First-principles data

PBE gives NiCuAl(112̄0) (space group P3m1, no. 156) (8.0 Å thick layer) a calculated bandgap energy of 0.00 eV.
Measurements on CuI (F-43m) find an electron affinity of 3 eV. HSE03 gives the (110) surface of γ-CuI (space group F-43m) (6.3 Å film) an electron affinity (EA) of 3.80 eV.
PET-MAD-S 1.6+D3(BJ) (machine-learned potential) gives wurtzite HgSe(112̄0) (space group P6₃mc, no. 186) (4.4 Å thick layer) a surface energy per unit area of 0.27 J/m2.
HSE06@PBE predicts that an isolated sheet of In₄Se₃S (space group C2/m, no. 12) (2 ML) has an ionization energy of 6.10 eV.
PBEsol predicts that TiNbSi₄(010) (space group Amm2, no. 38) (3.5 Å thick layer) has a surface energy per unit area of 2.28 J/m2.
SevenNet-0+D3(BJ) (machine-learned potential) gives a neutral N vacancy (site 1 of 4) in ScAl5N6 (space group R3) (24-atom cell, from the pure elements) a defect formation enthalpy ΔHf of 6.10 eV.
PBEsol predicts that SiSn(112̄0) (space group P6₃/mmc, no. 194) (3.8 Å thick layer) has a vacuum work function of 4.80 eV.
PBEsol gives a Mo_Nb center in ilmenite LiNbO₃ (1 of 8 replaced) a total spin magnetic moment of the cell of 0.999 μB.
PBE0@PBE predicts that Hf2SnS3Se3 (space group Cm) has a calculated lowest direct bandgap of 2.274 eV.
PBEsol gives an isolated sheet of Hf₄S₄Te₃Se (remark: doubtful) a vacuum work function of 4.83 eV.
Experiment gives Sb2Se3 (Pnma) an electron affinity of 4.15 eV. LDA gives an isolated sheet of Sb₂Se₃ (space group Pnma, no. 62) (2 ML) an electron affinity (EA) of 4.34 eV.
Experiment gives In2S3 (R-3c) a volume of 21.83 Å³/atom (diffraction). r2SCAN predicts that In2S3 (space group R-3c) has a cell volume per atom of 22.3 A^3/atom.
SevenNet-l3i5 (machine-learned potential) gives KGdOSe (space group R3m, no. 160) (remark: without LO-TO splitting) a highest phonon wavenumber at q = 0 (without LO–TO splitting) of 329 cm^-1.
PBEsol predicts that a neutral V_Si center (next to 1 Ge and 3 Si) in GeSi₃ (space group Amm2, no. 38) (biaxially strained by +0.75% in the (112̄0) plane, supercell of 32 atoms, silicon-rich) has a defect formation enthalpy ΔHf of 2.52 eV.
PBE+D3 predicts that ZnSnN₂(112̄0) (space group P6̄m2, no. 187) (5.4 Å thick layer) has a density of states within about 0.2 eV of the Fermi energy of 0.315 states/eV per atom.
r2SCAN gives TiCrN₂(110) (space group P4/mmm, no. 123) (8.3 Å thick layer) a vacuum work function of 3.25 eV.
PBEsol gives Ga₂AlP₃(100) (space group I4̄m2, no. 119) (5.8 Å thick layer) an ionization energy of 5.50 eV.
PET-OMAD-S (machine-learned potential) predicts that a neutral Zr_Ge center in ZrTiGe₂Si₂ (space group F222, no. 22) (36-atom simulation cell, with respect to the elemental phases) has a defect formation enthalpy ΔHf of 0.65 eV.
PBEsol gives AgAuPdSn(100) (space group Pmn2₁, no. 31) (7.0 Å thick layer) a mean nearest-neighbour distance of 2.825 Å, a film thickness (nucleus to nucleus) of 4.873 Å and a closest atom–atom distance of 2.757 Å.
WC predicts that Na₅LiC₆(010) (space group Imm2, no. 44) (12.1 Å thick layer) has an ionization energy of 4.48 eV.
r²SCAN+rVV10 gives the (0001) surface of TaGe2 (space group P6222) (4.5 Å film) a density of states within about 0.2 eV of the Fermi energy of 0.524 states/eV per atom.
LDA predicts that Al2B4N3P3 (space group Cm) has a calculated bandgap energy of 0.00 eV.
PBEsol predicts that a neutral V_Si center (site 5 of 6) in SnGeSi₃ (space group R3m, no. 160) (cell size N_atoms = 30) has a mean outward displacement of first-shell atoms from the defect site of -0.235 Å and a greatest distance moved by any host atom of 0.582 Å.
TPSS gives a neutral Fe vacancy in FePtNi6 (space group P4/mmm) (32-atom cell, from the pure elements) (remark: doubtful: it includes the strain energy of another functional's geometry) a defect formation enthalpy ΔHf of 2.37 eV.